Calculated properties

According to PBE+D3(BJ), a nanosheet of WMo2ReS8 in Pm (number of layers: 2) has a cleavage energy E_cl of 0.6 J/m2.
At the PBEsol level, ordered In0.5Al0.25Ga0.25P in Pm shows an average bond length from Al to its 4 closest atoms of 2.380 Å and an average bond length from Ga to its 4 closest atoms of 2.378 Å.
According to PBEsol, TaSi2C3 in P3m1 has a lattice parameter a of 3.163 Å and a c-axis lattice parameter of 15.98 Å.
According to LDA, cubic CsCaCl3 has a calculated band gap of 5.4 eV.
According to PBE, a neutral N vacancy (site 2 of 2) in TaNbN in Cm (cell size N_atoms = 27) has an electronic DOS in a window of about ±0.4 eV centered on the Fermi energy of 0.474 states/eV per atom.
According to PBEsol, CaSn3Se4 in Pm-3m has a compression modulus of 55 GPa.
At the LDA level, the (11-20) surface of Hg5S3Se2 in R3m (4.2 Å film) shows an ionization potential of 5.5 eV.
At the PBE level, AlVC2 in P3m1 shows a cell volume per atom of 11 Å3/atom.
At the PBEsol level, the (100) surface of GeSi4 in C2/m (16.9 Å film, hydrogen-capped) shows an electron affinity (EA) of 3.8 eV.
According to PW91, the (11-20) surface of TaS in P-6m2 (9.8 Å film) has a calculated band gap of 0.0 eV.
At the PET-OMat-S+D3(BJ) (machine-learned potential) level, a neutral S-on-Te antisite defect (site 2 of 2) in ordered GaTe0.5Se0.25S0.25 in P3m1 (32-atom cell, μ_i = μ_i(pure element)) shows a formation energy of -0.9 eV.
At the LDA level, ordered MgGe0.5Si0.5N2 in Pc shows a calculated largest gap near E_F of 3.467 eV and a calculated electronic gap between occupied and empty levels of 3.467 eV.
At the PBEsol level, F substituting for Cl (site 2 of 3) in Li6Cl5Br in P2/m (1 in 10) shows a calculated largest gap near E_F of 4.702 eV and a calculated electronic gap between occupied and empty levels of 4.702 eV.
According to PBEsol, Mn3Co3S2O4 in C2/m has an electronic DOS in a window of about ±0.4 eV centered on the Fermi energy of 0.796 states/eV per atom, a spin polarization P close to the Fermi level of -23.94 % and a largest local spin magnetic moment μ_spin of 2.695 Bohr magnetons.
At the PBEsol level, Ga substituting for Si in Mg2TiSiO6 in R3 (1 in 4) shows a net spin magnetisation per cell of 1 Bohr magnetons and a largest local spin magnetic moment μ_spin of 0.073 Bohr magnetons.
Measurements on CuI (F-43m) find a formation enthalpy of -68 kJ/mol (cubic, 298 K). According to r2SCAN+D3(BJ), γ-CuI (remark: doubtful: it includes the strain energy of another functional's geometry) has a formation energy of -0.3 eV/atom.
According to LDA, Co3Fe in Pm-3m has an electronic DOS in a window of about ±0.4 eV centered on the Fermi energy of 1.424 states/eV per atom, a spin polarization P close to the Fermi level of -15.46 % and a largest local spin magnetic moment μ_spin of 2.231 Bohr magnetons.
According to MACE-MPA-0 (machine-learned potential), CrMoCN in P3m1 has a formation energy of -0.2 eV/atom.
According to MACE-MPA-0 (machine-learned potential), a neutral In vacancy in CuAu-type In0.5Ga0.5P (32-atom cell, μ_i = μ_i(pure element)) has a formation energy of 2.4 eV.
At the LDA level, F substituting for O (next to 2 Hf and 1 Nb) in TiHf2NbO8 in C2/m (F doping level: 3.12%) shows a lattice parameter a of 9.485 Å, a lattice constant b of 6.172 Å, a c-axis lattice parameter of 4.739 Å, an average bond length at the dopant site (3 nearest neighbors) of 2.157 Å and a volumetric strain based on volume per atom of 0.502 %.
According to PBE, B4Sb3As in P-43m (remark: doubtful) has a static k value of 12.
In the lab, ZrSi2 (Cmcm) shows a work function of 3.95 eV. At the r²SCAN level, the (001) surface of ZrSi2 in Cmcm (3.7 Å film) shows an E_vac − E_F of 4.2 eV.
At the PET-OMAD-S (machine-learned potential) level, Ta12SnGeSi2 in Fm-3 shows an isotropic aggregate V_S of 2.356 km s⁻¹ and a Debye characteristic temperature from elastic data of 305.9 K.
According to LDA, the (110) face of B2 VMn (4.1 Å slab) (remark: doubtful) has an E_vac − E_F of 4.9 eV.
Measurements on bulk Ta2O5 (Amm2) find a band gap of 4.0 eV (powder, diffuse reflectance). At the HSE06@PBE level, the (010) face of Ta2O5 in Pmmn (6.6 Å slab) shows a calculated min. direct gap of 4.735 eV.
Measurements on Sn (I41/amd) find a mean surface energy of 0.685 J/m² (at the melting point). At the revPBE level, the (100) face of beta-Sn in I4_1/amd (14.8 Å slab) (remark: doubtful: it includes the strain energy of another functional's geometry) shows a γ_surf of 0.3 J/m2.
According to PBE+D3(BJ), a nanosheet of BiInSe3 in C2/m (number of layers: 2) has an average nearest-neighbor distance of 2.772 Å, an out-of-plane distance between the outermost atoms of 16.16 Å and an avg. interlayer spacing of 9.389 Å.
According to PBEsol, BaSrLaRuO6 in R3 has a net magnetization of 0.3 Bohr magnetons per atom.
As measured, SiO2 (P41212) has a volume of 14.27 Å³/atom (diffraction). At the PET-OMat-S (machine-learned potential) level, low cristobalite (SiO2) shows a cell volume per atom of 15 Å3/atom.
At the EAM (force field) level, the (101) face of theta-Al2Cu in I4/mcm (7.5 Å slab) shows a γ_surf of 1.2 J/m2.
According to LDA, a neutral Ta-on-Ti antisite in TiTaCo6 in P4/mmm (32-atom cell) has an electronic DOS in a window of about ±0.4 eV centered on the Fermi energy of 1.129 states/eV per atom.
At the PBEsol level, a neutral N vacancy (site 3 of 3) in ordered Hf0.4Zr0.6N in C2/m (cell size N_atoms = 30) shows an electronic DOS in a window of about ±0.4 eV centered on the Fermi energy of 0.336 states/eV per atom.